Computed values

r²SCAN gives cubic YNi4In intermetallic (F-43m) a lattice parameter a of 6.988 Å, a density ρ of 8.534 g/cm³ and an average distance from each atom to its closest neighbor of 2.597 Å. When it is measured, a = 7.034 Å (MgCu4Sn type).
r²SCAN gives Zr2Fe2Al (Immm) a lattice parameter a of 4.079 Å, a b lattice parameter of 5.157 Å, a lattice constant c of 7.658 Å, a density ρ of 6.620 g/cm³, an average distance from each atom to its closest neighbor of 2.425 Å and a shortest Al–X distance (X in the first shell) of 2.547 Å.
HSE06 gives α-Zn3V2O8 a lattice parameter a of 6.102 Å, a b lattice parameter of 11.55 Å, a lattice constant c of 8.255 Å, a density ρ of 4.863 g/cm³, an average distance from each atom to its closest neighbor of 1.778 Å and a mean separation ⟨d⟩ between vanadium and its 4 closest neighbors of 1.711 Å. In the lab, it shows a = 6.114, b = 11.53, c = 8.301 Å (powder X-ray diffraction, on the paper's own axes) and a density of 5000 kg/m³, or 5 g/cm³.
r²SCAN gives rhombohedral Ti3Mg2 intermetallic (R-3m) (biaxial ε∥ = -2.4%, (0001) plane) a lattice parameter a of 4.629 Å, a lattice constant c of 14.82 Å, a density ρ of 3.482 g/cm³, an average distance from each atom to its closest neighbor of 2.844 Å, a shortest Ti–X distance (X in the first shell) of 2.831 Å and a longest Ti–X distance (X = first-shell neighbor) of 3.016 Å.
r²SCAN gives monoclinic Ba1 Hf1 O8 P2 (C2/m) (+1.5% uniaxial deformation along [001]) a lattice parameter a of 8.517 Å, a b lattice parameter of 5.294 Å, a lattice constant c of 8.009 Å, a density ρ of 4.660 g/cm³, an average distance from each atom to its closest neighbor of 1.682 Å and a shortest P–X distance (X in the first shell) of 1.513 Å.
r²SCAN gives monoclinic O1 Ra4 S3 (C2/m) a lattice parameter a of 17.15 Å, a b lattice parameter of 4.368 Å, a lattice constant c of 7.634 Å, a density ρ of 6.563 g/cm³, an average distance from each atom to its closest neighbor of 3.089 Å and a conventional unit-cell parameter β of 115.9 deg.
PBEsol predicts that tetragonal Hf2Nb2In intermetallic (I4/mmm) has a lattice parameter a of 3.379 Å, a lattice constant c of 17.25 Å, a density ρ of 11.09 g/cm³, an average distance from each atom to its closest neighbor of 2.904 Å and a mean separation ⟨d⟩ between indium and its 14 closest neighbors of 3.213 Å.
r²SCAN predicts that cubic Mo3Ru intermetallic (Pm-3n) has a lattice parameter a of 4.956 Å, a density ρ of 10.61 g/cm³ and an average distance from each atom to its closest neighbor of 2.551 Å.
r²SCAN predicts that tetragonal Sc3TiIr4 intermetallic (P4/mmm) has a lattice parameter a of 3.094 Å, a lattice constant c of 13.55 Å, a density ρ of 12.18 g/cm³ and an average distance from each atom to its closest neighbor of 2.724 Å.
r2SCAN+D3(BJ) predicts that 1T-HfSe2 (P-3m1) (at 6 GPa) has a lattice parameter a of 3.648 Å, a lattice constant c of 5.783 Å, a density ρ of 8.381 g/cm³, an average distance from each atom to its closest neighbor of 2.625 Å, a shortest Hf–X distance (X in the first shell) of 2.625 Å and a longest Hf–X distance (X = first-shell neighbor) of 2.625 Å. As measured, HfSe2 (P-3m1) at ambient pressure has a = 3.742, c = 6.16 Å and a density of 7.46 g/cm³.
r²SCAN gives tetragonal Ag2 Hf1 Li1 Na1 S4 (P-42m) (biaxial ε∥ = -2%, (001) plane) a lattice parameter a of 5.926 Å, a lattice constant c of 6.189 Å, a density ρ of 4.221 g/cm³, an average distance from each atom to its closest neighbor of 2.491 Å, a shortest Hf–X distance (X in the first shell) of 2.394 Å and a longest Hf–X distance (X = first-shell neighbor) of 2.394 Å.
r²SCAN gives hexagonal Ba1 Cd1 O1 S1 (P63mc) a lattice parameter a of 4.214 Å, a lattice constant c of 12.43 Å, a density ρ of 5.173 g/cm³ and an average distance from each atom to its closest neighbor of 2.350 Å.